First-principles data

We ran HSE06+D3 on α-Tb$_{2}$S$_{3}$ and found that its volume per atom is 21 Å³/atom.

When YTiNi (space group P4/nmm) is calculated with r2SCAN, the volume per atom is 19 Å³/atom.

When BaAg2Sn2 (I4/mmm) is measured, the volume is 26.26 Å³/atom (diffraction). When BaAg$_{2}$Sn$_{2}$ (space group I4/mmm) is calculated with r2SCAN, the volume per atom is 27 Å³/atom.

When Hf$_{2}$Cd (space group I4/mmm) is calculated with r2SCAN, the volume per atom is 22 Å³/atom.

We ran r2SCAN+U on Na$_{2}$Ni$_{3}$O$_{6}$ (space group C2/m) and found that its volume per atom is 10 Å³/atom.

Measurements on AlF3 (R-3c) find a volume of 10.90 Å³/atom (diffraction). When α-AlF$_{3}$ (space group R-3c) is calculated with r2SCAN, the volume per atom is 11 Å³/atom.

We ran HSE06 on Ba$_{2}$Sc$_{2}$O$_{5}$ (space group Ima2) and found that its volume per atom is 16 Å³/atom.

We ran r2SCAN on Gd$_{3}$ScO$_{6}$ (space group Cmc2$_{1}$) and found that its volume per atom is 14 Å³/atom.

When Sr7Mo4O19 (space group C2/m) is calculated with r2SCANh, the volume per atom is 13 Å³/atom.

We ran r2SCAN on HoCoGe$_{3}$ (space group I4mm) and found that its volume per atom is 17 Å³/atom.

When Zr$_{4}$BN$_{2}$ (space group C2/m) is calculated with r2SCAN, the volume per atom is 15 Å³/atom.

We ran r2SCAN on Zr$_{5}$TaC$_{6}$ (space group C2/m) and found that its volume per atom is 13 Å³/atom.